DFT results

| formula | space group | case | measured | theory | remark | result |
|---|---|---|---|---|---|---|
| Ni3Ta2Si Laves phase | - | (0001) facet | - | r²SCAN | - | molecular H2O adsorption energy (DFT, r2SCAN) -1.11 eV |
| GaInCu2O4 | P-3m1 | - | - | HSE | - | calculated electronic band gap 1.9 eV |
| MoCa3O6 | P21/c | element: O | - | r²SCAN | - | surface oxygen vacancy formation energy 4.15 eV |
| tetragonal thallium indium selenide | I4/mcm | (110) facet | - | r2SCAN+rVV10 | - | ionization potential 4.6 eV |
| Ta3Se4 | P63/m | (10-10) facet | - | r²SCAN | - | γ_surf 0.6 J/m2 |
| Mg3Tl4F10 | I4/mmm | (001) facet | - | r²SCAN | - | ionization potential 5.9 eV |
| Au2Pd3Ba | P6/mmm | (21-30) facet | - | r²SCAN | - | E_vac − EF 3.6 eV |
| Ca7Ta12SiO38 | R3 | (10-11) surface | - | r²SCAN | - | γ_surf 0.8 J/m2 |
| Ca3VN3 | Cmcm | - | volume 16.02 Å³/atom (diffraction) | r2SCANh | - | mean atomic volume 16 Å3/atom |
| Zn2CdSe3 | Cc | substitutional thallium on the zinc site | - | the study of a defect (r2SCAN+rVV10, along one configuration coordinate) | - | FWHM of the defect emission band at 300 K 0.37 eV; HR factor of the defect 25.5 |
| Bi12NiO20 | I23 | - | - | r²SCAN | the magnetic order is undecided | net spin moment 0.1 Bohr magnetons per atom |
| YCo9Si4 | I4/mcm | - | - | r²SCAN | - | crystallographic density Dx 7.20 g/cm^3; formation energy ΔEcp relative to the most competing phases 9 meV per atom; E_coh per atom 5.07 eV/atom; total DOS at the Fermi energy 0.33 per eV per atom |
| Magnéli phase V7O13 | - | - | - | r2SCAN+U | - | largest atomic magnetic moment 1.35 μ_B; magnetization 0.52 T; modulus of the electron spin polarization P(EF) 100 %; magnetic energy difference ΔE = E_other − EFM (lowest-energy other order) 5 meV per magnetic atom |
| BeCd4Te5 | I-4 | - | - | DD-RSH-CAM with spin-orbit coupling | - | calculated electronic band gap 2.0 eV |
| Zr3Ca2O8 | C2/m | - | - | HSE | - | calculated Eg^dir 5.51 eV |
| TaNb6Ga | Pm-3 | (321) surface | - | r²SCAN | - | E_vac − EF 3.7 eV |
| delta-strontium metasilicate | - | iron in an interstitial position | - | r²SCAN | - | binding energy of an extra iron atom to the host lattice -4.34 eV; ΔV on adding one Fe atom 14.8 Å^3; ΔM_tot of the cell on adding one Fe atom 2 μ_B |
| GeAs4Se7 | P-3m1 | substitutional rhodium on the germanium site | - | a hydrogen-like model (on r2SCAN+rVV10's band mass) | a hydrogen-like estimate | donor ionization energy 0.00 eV; deepest defect level measured from the nearest band edge 0.00 eV |
| IrTbSi | Pnma | - | - | r²SCAN | - | G-modulus 74 GPa; elastic modulus (E) 190 GPa |
| pucherite (bismuth vanadium tetraoxide) | - | - | - | G₀W₀@r2SCAN (with r2SCAN's spin-orbit coupling added) | - | calculated Eg^dir (G0W0+SOC) 3.94 eV; calculated offset of the smallest direct gap above the band gap in G0W0 with SOC 0.07 eV |
| SnMn3N antiperovskite | - | - | - | r²SCAN | - | mean atomic volume 14 Å3/atom |
| Al2PrSi2 | P-3m1 | (10-13) facet | - | GGA-PBEsol | - | E_vac − EF 4.2 eV |
| RhNiTe4 | C2/m | - | - | r²SCAN | - | mean atomic volume 24 Å3/atom |
| AlGaCu2O4 | P2/m | - | - | r²SCAN | - | G-modulus 77 GPa; elastic modulus (E) 201 GPa |
| ordered Hf0.0625Zr0.9375O2 | I-42m | - | - | HSE | - | calculated electronic band gap 5.7 eV |
| AlSmGe2O7 | P21/c | - | - | HSE | 4f levels left out | calculated electronic band gap 5.4 eV |
| ZrFeGe2 | Pbam | - | - | r²SCAN | - | formation energy E_f of the most favorable swap defect between two different elements 2.11 eV |
| Cu2Pd | P-3m1 | - | - | r²SCAN | - | net spin moment 0.0 Bohr magnetons per atom |
| Ga4CdSb4S | Cm | - | - | HSE | - | calculated Eg^dir 0.83 eV; calculated band gap with SOC 0.69 eV |
| WNbSe4 | Pm | - | - | r2SCAN+rVV10 | - | mean atomic volume 21 Å3/atom |
| Sc5GeAs2 | Pnma | (011) facet | - | r2SCAN+rVV10 | - | γ_surf 1.4 J/m2 |
| Ni2ZrSi2 | I4/mmm | (103) facet | - | PET-MAD, on structures that it relaxed and DFT didn't | on (103), next to Ni, Si and Zr | N2 dissociation final-state energy EFS (adjacent fragments, ML potential energies and geometries) -1.06 eV |